1. SeTeZn2(11-20) (R3m): HSE06, as a correction to r2SCAN+rVV10 ionisation energy (IE) of the most stable crystal face calculated with HSE06 5.56 eV, depth of the HSE06 conduction band minimum below the vacuum level 3.98 eV
2. PrAgGe (P63mc): r²SCAN bulk modulus B 79 GPa
3. Hg16Be16Te31Se (C2): HSEsol bandgap calculated with spin–orbit coupling (SOC) 1.51 eV, density 7.12 g/cm³, energy relative to competing phases 25 meV per atom
4. ErTe4U (Imm2): r2SCAN+rVV10 enthalpy of formation -1.2 eV atom⁻¹
5. K3NbSe4 (Pnma): HSE06 calculated minimum direct energy gap 2.66 eV
6. PbSb2O6-type MnO6Sb2: HSE06 calculated band gap 2.8 eV; vs experiment: MnO6Sb2 (P321): band gap 1.78 eV (nanostructure, photoacoustic spectroscopy)
7. LaPdPb (P-62m), (11-21) surface: RPBE DFT (RPBE) adsorption energy for H* -0.40 eV, CO adsorption energy (RPBE) -0.79 eV, relative adsorption energy Ead(H) − Ead(CO) at the RPBE level 0.39 eV
8. GeLi2O3 (Cmc2_1): HSE06 cell volume per atom 11 Å3/atom; vs experiment: volume 10.66 Å³/atom (diffraction)